Calculated properties

| Formula | Space group | System | Theory | Atomic volume [Å3/atom] | expt. |
|---|---|---|---|---|---|
| TlAu6La2 | P-3m1, #164 | - | vdW-DF3-opt2 | 22.8 | - |
| AlMn2 | I4/mmm, #139 | biaxial ε_∥ = -0.5%, (110) plane | hybrid DFT (HSE06) | 11.1 | - |
| MgSc2ZrO | P4/mmm | - | mBEEF | 18.1 | - |
| SnZr2S6 | P-3m1, #164 | biaxial ε_∥ = -3.6%, (0001) plane | r²SCAN+D3(BJ) | 21.5 | - |
| Hg4SSe2Te | R3m, #160 | biaxial ε_∥ = -1.5%, (10-10) plane | SevenNet-0 (machine-learned potential) | 31.0 | - |
| Co3Sc2Si | P63/mmc, #194 | - | DFT (r2SCAN) | 13.3 | volume 13.96 Å³/atom (diffraction) |
| CSe2 | P42/mnm, #136 | at 2 GPa, starting from the P42/mnm structure | HSE06+D3 | 26.4 | - |
| AuPd2Sr4 | R3m, #160 | R3m ordering, 75% unlike pairs | DFT (r2SCAN) | 30.3 | - |
| WVS4 | Cm | - | rev-vdW-DF2 | 17.3 | - |
| TiZrGeSi3 | C2, #5 | [001] axis strained uniaxially by +1.2% | DFT (r2SCAN) | 15.9 | - |
| Hf2AgN3 | P-3m1, #164 | - | BEEF-vdW | 13.2 | - |
| K3BiAs6Se12 | P-3 | - | hybrid DFT (HSE06) | 30.9 | - |
| reidite (ZrSiO4) | I41/a | at 16 GPa | DFT (PBEsol) | 9.2 | ZrSiO4 (I41/a) at ambient pressure: volume 10.09 Å³/atom (diffraction) |
| GeV2C2Sn | I-4m2 | - | hybrid DFT (HSE06) | 16.4 | - |
| Si2S3Se | P1, #1 | ordered variant in Cm | HSE06+D3 | 27.2 | - |
| FeAsO4 | C2, #5 | - | DFT (PBEsol) | 18.3 | FeAsO4 (P21/c): volume 12.36 Å³/atom (diffraction) |
| HgTiMg2 | P4/mmm, #123 | - | MS2 | 19.0 | - |
| Al4InP4Sb | R3m, #160 | biaxial ε_∥ = +2%, (0001) plane | hybrid DFT (HSE06) | 23.8 | - |
| Ni2MoMnTi4 | P4/mmm, #123 | - | SevenNet-l3i5 (machine-learned potential) | 14.1 | - |
| Al2Mg3SiO8 | Cm, #8 | biaxial ε_∥ = +1%, (010) plane | DFT (PBEsol) | 10.1 | - |
| WAs | Pnma, #62 | biaxial ε_∥ = +3%, (001) plane | DFT (r2SCAN) | 16.9 | - |
| HfGeO4 | I41/a, #88 | biaxial ε_∥ = +2.4%, (110) plane | PET-OMAD-S (machine-learned potential) | 10.5 | unstrained HfGeO4 (I41/a): volume 10.34 Å³/atom (diffraction) |
| GaIn3P2As2 | Amm2, #38 | - | DFT (PBEsol) | 25.4 | - |
| InRhZrMg | F-43m, #216 | - | SevenNet-0 (machine-learned potential) | 18.5 | - |